First-principles data

1. Y5ScN6 (space group C2/m), In substituting for Y (site 3 of 3), 1 in 15: rVV10 (remark: doubtful: it includes the strain energy of another functional's geometry) substitutional energy 4.23 eV
2. Sn3PtS6Se2 (space group P3m1), Sb substituting for Se (next to 3 Pt), 1 in 6: PET-OMat-S+D3(BJ) (machine-learned potential) substitutional energy 0.68 eV
3. antifluorite K₂Po: HSE06 hybrid DFT lattice parameter along the a axis 8.386 angstrom, ρ 3.235 g cm⁻³, average nearest-neighbor distance 3.631 angstrom, shortest interatomic distance d_min 3.631 angstrom
4. RuIr3 (space group R-3m), (11-20) surface, 12.1 Å film: SevenNet-0 (machine-learned potential) surface energy 2.90 J m⁻²
5. Ag₃AuS₂ (space group Ibam, no. 72), (010) surface plane, 6.3 Å thick: HSE06 hybrid DFT calculated smallest valence-to-conduction band gap at the same k-point 3.188 eV
6. In3GaTe2Se2 (space group Pm), sheet, 2 layers: HSE06+D3 calculated energy band gap 1.52 eV
7. La₂O₃ (space group R3̄c, no. 167), (0001) surface plane, 7.7 Å thick: HSE06 hybrid DFT IP 4.04 eV
8. Sr₆SeTe₅ (space group C2/m, no. 12): DFT (PBEsol) atomic volume 35.1 Å^3/atom
9. HfGe (space group Cmcm, no. 63), (100) surface plane, 9.3 Å thick: DFT (PBEsol) vacuum work function 4.30 eV
10. Hg₂Zn₂S₃Te (space group P3m1, no. 156), (112̄0) surface plane, 6.1 Å thick: r2SCAN+D4 EA 3.99 eV
11. Co₃Ni₂Si₅ (space group P4/mmm, no. 123), (110) surface plane, 7.9 Å thick: DFT-LDA (remark: doubtful: it includes the strain energy of another functional's geometry) surface energy 1.09 J m⁻²
12. MgFeIr₂ (space group P4/mmm, no. 123), Ru_Fe defect, sublattice concentration 1/8: r2SCAN meta-GGA DOS within ~0.4 eV of E_F 0.702 states/eV per atom, spin polarization around the Fermi energy 2.88 %, total spin moment per cell 2.132 Bohr magnetons, highest spin magnetic moment among all atomic sites 3.166 Bohr magnetons
13. Rb₂NaIrCl₆ (space group P3̄m1, no. 164): r2SCAN meta-GGA atomic volume 28.5 Å^3/atom
14. YSc₂ZrSb₂ (space group I4mm, no. 107): DFT (PBEsol) compression modulus 86 GPa
15. CaC2-type BaO₂, Gd_Ba defect, sublattice concentration 1/8: mTASK calculated largest E_g near the Fermi energy 2.554 eV, calculated energy gap between occupied and unoccupied states 2.361 eV
16. Y6As2PTe3 (space group P-1), neutral P interstitial, 36-atom cell: MS-B86bl DOS within ~0.4 eV of E_F 0.313 states/eV per atom
17. HfTiN (space group P3m1, no. 156), O_N defect, sublattice concentration 1/9: r2SCAN-L DOS within ~0.4 eV of E_F 0.702 states/eV per atom
18. Li₂O (space group Fm3̄m, no. 225), Re_Li defect, x_Re = 3.85%: GLLB-SC (remark: doubtful) calculated largest E_g near the Fermi energy 2.355 eV [measured: undoped Li2O (Fm-3m): band gap = 8.0 eV]
19. La₆Rh₁₀Pt₂Ga₃As₉ (space group C2, no. 5), middle pair: r2SCAN meta-GGA DOS within ~0.4 eV of E_F 0.545 states/eV per atom
20. Ca₄Mg₄SiGe₃ (space group I4mm, no. 107): HSE06 hybrid DFT atomic volume 23.7 Å^3/atom
21. SrMg₂Ag₄ (space group I4/mmm, no. 139), (100) surface plane, 3.6 Å thick: DFT (PBEsol) surface energy 1.05 J m⁻²
22. orthorhombic RuB₂, Si_Ru defect, x_Si = 25%: WC DOS within ~0.4 eV of E_F 0.336 states/eV per atom
23. AuAg₂Sn (space group I4̄m2, no. 119): optB88-vdW DOS within ~0.4 eV of E_F 0.257 states/eV per atom
24. Nb₂MoS₅Se (space group Cm, no. 8): r2SCAN+D3(BJ) mean bond length at the Nb site for 6-fold coordination 2.482 angstrom
25. GaAlAsSb (space group Pmm2, no. 25), (100) surface plane, 10.5 Å thick: r2SCAN meta-GGA EA 4.22 eV
26. Ca₃SiO₄Br₂ (space group P1̄, no. 2), (110) surface plane, 8.8 Å thick: rVV10 (remark: doubtful: it includes the strain energy of another functional's geometry) surface energy 0.80 J m⁻²
27. BaScAgS₂Se (space group Cmcm, no. 63), (110) surface plane, 7.7 Å thick: HSE06 hybrid DFT EA 2.20 eV
28. ordered AlSb₀.₇₅P₀.₂₅ (space group Imma, no. 74): SevenNet-0 (machine-learned potential) mixing energy relative to AlP and AlSb in the P42/mnm structure 49.02 meV/atom
29. CaAg₂Ga₂ (space group P4/nmm, no. 129): HISS DOS within ~0.4 eV of E_F 0.354 states/eV per atom
30. Sc₃Ru₂Co (space group P4/mmm, no. 123), (101) surface plane, 11.9 Å thick: r2SCAN+rVV10 vacuum work function 3.58 eV
31. Bi2Sb2S3Te3, sheet: r2SCAN meta-GGA calculated largest E_g near the Fermi energy 0.913 eV, calculated energy gap between occupied and unoccupied states 0.913 eV
32. CdAs₂ (space group P2₁/c, no. 14), (001) surface plane, 12.3 Å thick: TASK calculated energy band gap 0.45 eV [measured: bulk CdAs2 (I4122): band gap = 1.0 eV (298 K)]